Simulation summary

1. tetragonal WVO₅ (space group I4mm), at 1.5 GPa: DFT (PBEsol) relative volume change -1.075 %
2. rhombohedral GaBP₂ (space group R3m), -4.5% biaxial strain in the (0001) plane, other dimensions held: r2SCAN meta-GGA (remark: without LO-TO splitting) top zone-centre optical mode 761 1/cm
3. tetragonal elemental tin (space group P4/nmm), -1% uniaxial strain along [001]: DFT (PBEsol) average transverse strain 6.143 %
4. HfO2 (space group Pca21), +2% uniaxial strain along [100]: DFT (PBEsol) directionally averaged hole effective mass (harmonic mean) 2.119 m_e, energy relative to the unstrained structure 4.207 meV atom⁻¹, uniaxial stress (tension positive) 6.340 GPa
5. Ag2MnV3O8 (space group R3m): RPBE (remark: not the ground state) largest on-site spin moment 4.207 Bohr magnetons
6. rhombohedral Al₄InP₅ (space group R3m), +1% uniaxial strain along [0001]: DFT (PBE) CBM effective mass 0.34 m_e
7. monoclinic Ga₃ScN₄ (space group Pm): HSE06 hybrid DFT theoretical minimum direct band gap 3.452 eV
8. orthorhombic Zn₃Ni₁₀Si₃ (space group Amm2), +1.5% biaxial strain in the (010) plane: DFT-LDA electronic DOS in a window of about ±0.4 eV centered on the Fermi energy 0.533 states/eV per atom
9. In2BiBr (space group P-6m2): MS2 (remark: doubtful) electronic DOS in a window of about ±0.2 eV centered on the Fermi energy 0.071 states/eV per atom
10. monoclinic chromous iodide (space group P2₁), -3% uniaxial strain along [100]: SevenNet-l3i5+D3(BJ) (machine-learned potential) mean atomic volume 31 Å³ per atom [lab value: unstrained CrI2 (Cmc21): volume 33.43 Å³/atom (diffraction)]
11. trigonal titanium(IV) oxide (space group P3₂21), on the lattice of GeO2: DFT (PBE) (remark: without LO-TO splitting) top zone-centre optical mode 888 1/cm [lab value: unstrained TiO2 (rutile, P42/mnm): highest zone-centre phonon 826 cm⁻¹ (B2g, highest Raman-active mode)]
12. trigonal NbZrHfN₃ (space group P-3m1), P-3m1 order with 33% unlike pairs: PET-OMat-S (machine-learned potential) E_form -1.5 eV atom⁻¹
13. monoclinic MnCd₂MgS₄ (space group Pm): DFT (PBE) directionally averaged hole effective mass (harmonic mean) 0.531 m_e, largest on-site spin moment 4.192 Bohr magnetons
14. trigonal ZrHf₂Se₆ (space group P-3m1): HSE06@PBE theoretical minimum direct band gap 2.036 eV
15. trigonal lanthanum lutetium oxide (space group P3m1): DFT (PBE) lowest zone-center optical phonon frequency (negative if imaginary) 93.94 1/cm, average high-frequency dielectric constant 4.499
16. tetragonal Ta₃SbS₁₀ (space group P4mm): DFT (PBE) mean atomic volume 39 Å³ per atom
17. Os2MgZn4Ga (space group R-3m): PET-MAD-S 1.6 (machine-learned potential) E_form 0.2 eV atom⁻¹
18. trigonal Ag₆TeSe₅ (space group P3m1), +0.75% uniaxial strain along [0001]: PET-OMat-S (machine-learned potential) energy relative to the unstrained structure 0.298 meV atom⁻¹, uniaxial stress (tension positive) 0.476 GPa
19. monoclinic GeSi₂O₆ (space group C2), +1.5% biaxial strain in the (001) plane, other dimensions held: PBE0@PBE theoretical energy gap 7.2 eV
20. gallium monoselenide, sheet, +1% uniaxial strain along a shortest lattice vector: PBE+D3 lowest zone-center optical phonon frequency (negative if imaginary) 54.50 1/cm
21. CdSiN2 (space group P3m1), at 3 GPa: DFT (PBE) mean atomic volume 12 Å³ per atom
22. L10 IrV (space group P4/mmm): PET-OMat-S (machine-learned potential) mean atomic volume 14 Å³ per atom [lab value: volume 14.00 Å³/atom (diffraction)]
23. zinc-blende ZnSe, +1.2% biaxial strain in the (001) plane: DFT (PBEsol) directionally averaged hole effective mass (harmonic mean) 0.221 m_e, energy relative to the unstrained structure 1.427 meV atom⁻¹, mean in-plane stress σ∥ (positive = tensile) 0.910 GPa [lab value: unstrained ZnSe (zincblende, F-43m): hole mass 0.6 m_e (300 K)]
24. monoclinic CdZnMg₄O₆ (space group Pm), +1% biaxial strain in the (001) plane: r2SCAN meta-GGA CBM effective mass 0.31 m_e